r2SCAN+U+rVV10 predicts that Fr4MnSb2Cl12 in R-3m has a Mn 3d orbital occupancy per atom of 5.2, a manganese 3d band centre (filled states only, valence band top at zero) of -3.22 eV, a Sb 5s orbital occupancy per atom of 1.9, an antimony 5s band centre (filled states only, valence band top at zero) of -7.58 eV, a Sb 5p orbital occupancy per atom of 2.0 and a Cl 3p orbital occupancy per atom of 5.6.
In experiments on Ni2TiSn (Fm-3m), the volume is 14.11 Å³/atom (diffraction). r2SCAN gives Heusler Ni2TiSn a mean atomic volume of 13.9 Å^3/atom.